First-principles data

trigonal Ga<sub>2</sub>Au<sub>2</sub>Sn (P3m1, no. 156) / DFT (r2SCAN) / mass per unit volume 10.18 g/cm3 / mean nearest-neighbor separation 2.675 Å / lattice constant a 4.176 Å / lattice parameter c 7.043 Å / average distance from the Ga site to its first coordination shell 2.769 Å
monoclinic Rh<sub>3</sub>PtCu<sub>4</sub> (P2/m, no. 10) / DFT (r2SCAN) / mass per unit volume 12.11 g/cm3 / mean nearest-neighbor separation 2.582 Å / lattice constant a 5.326 Å / b-axis lattice constant 2.682 Å / lattice parameter c 7.274 Å / angle between the a and c axes of the conventional cell 90.24 °
trigonal U<sub>2</sub>SbN<sub>2</sub> (P-3m1, no. 164) / DFT-PBEsol / mass per unit volume 11.55 g/cm3 / mean nearest-neighbor separation 2.406 Å / lattice constant a 3.815 Å / lattice parameter c 7.138 Å / ⟨d⟩ from the Sb site to its 6 NNs 3.104 Å; vs experiment: U2SbN2 ((Na0.25Bi0.75)2O2Cl type, I4/mmm): density 11.116 g/cm³ (X-ray density)
TiSn3S7Te (P3m1) / r2SCAN+rVV10 / mass per unit volume 4.500 g/cm3 / mean nearest-neighbor separation 2.574 Å / lattice constant a 3.653 Å / lattice parameter c 24.14 Å / ⟨d⟩ from the Ti site to its 6 NNs 2.481 Å
cubic molybdenum disulfide (Pa-3, no. 205), P = 2 GPa / r2SCAN+rVV10 / mass per unit volume 5.088 g/cm3 / mean nearest-neighbor separation 2.454 Å / minimum pair distance r<sub>min</sub> around Mo sites 2.454 Å; vs experiment: MoS2 (molybdenite, P63/mmc) at ambient pressure: density 5.06 g/cm³
pyrite iridium oxide, (001) biaxial strain, ε = +3% / DFT (r2SCAN) / mass per unit volume 12.24 g/cm3 / mean nearest-neighbor separation 2.011 Å / shortest Ir–neighbor distance in the first coordination shell 2.011 Å / longest Ir–X distance (X = first-shell neighbor) 2.042 Å / (001) out-of-plane strain -2.684 %; vs experiment: unstrained IrO2 (tetragonal, P42/mnm): density 11.66 g/cm³
tetragonal ordered Mg<sub>0.25</sub>Cd<sub>0.75</sub>Te (P-4m2, no. 115) / DFT-PBEsol / mass per unit volume 5.322 g/cm3 / mean nearest-neighbor separation 2.802 Å / lattice constant a 4.588 Å / lattice parameter c 12.92 Å / ⟨d⟩ from the Cd site to its 4 NNs 2.812 Å
cubic HfAuCuIn (F-43m, no. 216) / DFT (r2SCAN) / mass per unit volume 13.02 g/cm3 / mean nearest-neighbor separation 2.841 Å / lattice constant a 6.561 Å / ⟨d⟩ from the Au site to its 8 NNs 2.841 Å
Cd4ZnSe3STe (C2), C2 order with 50% unlike pairs / hybrid DFT (HSE06) / mass per unit volume 5.377 g/cm3 / mean nearest-neighbor separation 2.581 Å / lattice constant a 6.074 Å / b-axis lattice constant 30.51 Å / lattice parameter c 6.075 Å / angle between the a and c axes of the conventional cell 90.13 °
TaSn2 (Fddd) / DFT (r2SCAN) / mass per unit volume 10.36 g/cm3 / mean nearest-neighbor separation 2.882 Å / lattice constant a 5.680 Å / b-axis lattice constant 9.809 Å / lattice parameter c 19.26 Å / ⟨d⟩ from the Ta site to its 10 NNs 2.916 Å; vs experiment: a = 5.628, b = 9.801, c = 19.177 Å (diffraction, on the paper's own axes)
VCo3Pd2 (C2/m) / DFT-PBEsol (remark: doubtful) / mass per unit volume 10.08 g/cm3 / mean nearest-neighbor separation 2.541 Å / lattice constant a 8.142 Å / b-axis lattice constant 3.638 Å / lattice parameter c 5.158 Å / angle between the a and c axes of the conventional cell 108.1 °
orthorhombic Ta<sub>5</sub>Sb (Cmmm, no. 65) / DFT (r2SCAN) / mass per unit volume 15.44 g/cm3 / mean nearest-neighbor separation 2.856 Å / lattice constant a 4.585 Å / b-axis lattice constant 13.61 Å / lattice parameter c 3.538 Å / minimum pair distance r<sub>min</sub> around Ta sites 2.835 Å
Cr3Ir (Pm-3n), +1.5% biaxial strain in the (001) plane / DFT (r2SCAN) / mass per unit volume 11.64 g/cm3 / shortest Ir–neighbor distance in the first coordination shell 2.571 Å / longest Ir–X distance (X = first-shell neighbor) 2.600 Å
orthorhombic ordered In<sub>1.5</sub>Al<sub>0.5</sub>NSb (Pmm2, no. 25) / DFT (r2SCAN) / mass per unit volume 6.056 g/cm3 / mean nearest-neighbor separation 2.259 Å / lattice constant a 3.450 Å / b-axis lattice constant 8.519 Å / lattice parameter c 5.998 Å / ⟨d⟩ from the Sb site to its 4 NNs 2.822 Å
NaSnH (P21/m) / DFT-PBEsol / mass per unit volume 3.784 g/cm3 / mean nearest-neighbor separation 2.040 Å / lattice constant a 4.862 Å / b-axis lattice constant 4.541 Å / lattice parameter c 6.034 Å / angle between the a and c axes of the conventional cell 109.9 °
monoclinic Si<sub>5</sub>Se<sub>5</sub>S (Cm, no. 8) / DFT-PBEsol / mass per unit volume 4.362 g/cm3 / mean nearest-neighbor separation 2.481 Å / lattice constant a 6.411 Å / b-axis lattice constant 11.02 Å / lattice parameter c 6.493 Å / angle between the a and c axes of the conventional cell 109.7 °
hexagonal cobalt disilicide (P6/mmm, no. 191) / DFT (r2SCAN) / mass per unit volume 5.266 g/cm3 / mean nearest-neighbor separation 2.409 Å / lattice constant a 4.109 Å / lattice parameter c 2.482 Å / minimum pair distance r<sub>min</sub> around Co sites 2.482 Å; vs experiment: CoSi2 (cubic, Fm-3m): density 4.95 g/cm³
orthorhombic Pb<sub>2</sub>MgGeS<sub>4</sub> (Pmm2, no. 25) / DFT (r2SCAN) / mass per unit volume 5.837 g/cm3 / lattice constant a 3.917 Å / b-axis lattice constant 5.740 Å / ⟨d⟩ from the Ge site to its 6 NNs 2.750 Å
MgIn4Sb4S (R3m) / DFT (r2SCAN) / mass per unit volume 5.045 g/cm3 / mean nearest-neighbor separation 2.736 Å / lattice constant a 4.547 Å / lattice parameter c 55.29 Å / ⟨d⟩ from the Mg site to its 4 NNs 2.722 Å
triclinic C<sub>8</sub>H<sub>26</sub>In<sub>2</sub>N<sub>4</sub> (P-1, no. 2) / HSE06+D3 / mass per unit volume 1.875 g/cm3 / mean nearest-neighbor separation 1.193 Å / lattice constant a 6.193 Å / b-axis lattice constant 7.150 Å / lattice parameter c 8.805 Å / average distance from the In site to its first coordination shell 1.717 Å
monoclinic LaAlTa<sub>2</sub>O<sub>8</sub> (P2, no. 3) / DFT-PBEsol / mass per unit volume 7.542 g/cm3 / mean nearest-neighbor separation 1.954 Å / lattice constant a 4.939 Å / b-axis lattice constant 5.660 Å / lattice parameter c 5.172 Å / angle between the a and c axes of the conventional cell 92.95 °
monoclinic Ba<sub>2</sub>SrMgS<sub>4</sub> (P2/m, no. 10) / DFT (r2SCAN) / mass per unit volume 3.868 g/cm3 / mean nearest-neighbor separation 2.930 Å / lattice constant a 7.381 Å / b-axis lattice constant 4.276 Å / lattice parameter c 7.422 Å / angle between the a and c axes of the conventional cell 109.3 °
tetragonal HfTe (I4<sub>1</sub>md, no. 109) / DFT (r2SCAN) / mass per unit volume 10.86 g/cm3 / mean nearest-neighbor separation 2.886 Å / lattice constant a 3.784 Å / lattice parameter c 13.07 Å / ⟨d⟩ from the Te site to its 6 NNs 2.888 Å
Zr2TiS2Se4 (P-3m1) / r2SCAN+rVV10 / mass per unit volume 4.801 g/cm3 / mean nearest-neighbor separation 2.609 Å / lattice constant a 3.676 Å / lattice parameter c 18.04 Å / ⟨d⟩ from the Zr site to its 6 NNs 2.670 Å